{"formula": "AgCuSO4", "sg": "I-4", "xc": "r²SCAN", "V/N [Å3/atom]": 13.3}
{"formula": "C10H4Bi2S2", "sg": "P21/c", "case": "+1% biaxial strain in the (001) plane", "xc": "HSE06+D3(BJ)", "V/N [Å3/atom]": 13.9}
{"formula": "NaLiHfF6", "sg": "P312", "xc": "GGA-PBEsol", "V/N [Å3/atom]": 12.3}
{"formula": "CaPdO3", "sg": "P63/mmc", "case": "at 8 GPa", "xc": "r²SCAN", "V/N [Å3/atom]": 11.8}
{"formula": "Ti4C2PSe", "sg": "P-6m2", "xc": "HSE", "V/N [Å3/atom]": 12.7}
{"formula": "ordered Cd0.4Hg0.6S", "sg": "R3m", "case": "uniaxial [1-100] strain of -1.2%", "xc": "SOGGA", "V/N [Å3/atom]": 24.9}
{"formula": "rosiaite-type nickel(II) antimonate", "xc": "PET-OMat-S (machine-learned potential)", "V/N [Å3/atom]": 11.9}
{"formula": "V2Sn3Se10", "sg": "P-3m1", "case": "at 4 gigapascals", "xc": "rVV10", "V/N [Å3/atom]": 22.7}
{"formula": "Ga3Al3N5Sb", "sg": "Pmm2", "xc": "r²SCAN", "V/N [Å3/atom]": 14.1}
{"formula": "anatase-type zirconium oxide", "xc": "rigid-ion Morse (force field)", "V/N [Å3/atom]": 14.2, "measured": "ZrO2 (P21/c): volume = 11.74 Å³/atom (diffraction)"}
{"formula": "C13H10N4Se5", "sg": "C2", "xc": "r2SCAN+D3(BJ)", "V/N [Å3/atom]": 12.5}
{"formula": "RuRhCo2Al4", "sg": "I4/mmm", "case": "-1.5% biaxial strain in the (001) plane", "xc": "HSE", "V/N [Å3/atom]": 11.9}
{"formula": "In12C2P3N", "sg": "P1", "xc": "HSE", "V/N [Å3/atom]": 20.5}
{"formula": "2H-germanium carbide", "xc": "r²SCAN", "V/N [Å3/atom]": 11.9}
{"formula": "AgIn3As2S2", "sg": "P-4m2", "xc": "PET-MAD-S 1.6 (machine-learned potential)", "V/N [Å3/atom]": 26.5}
{"formula": "C14H24Si2", "sg": "C2/m", "case": "at 2 gigapascals", "xc": "r2SCAN+rVV10", "V/N [Å3/atom]": 8.4, "measured": "C14H24Si2 (C2/m) at ambient pressure: volume = 10.27 Å³/atom (173 K, diffraction)"}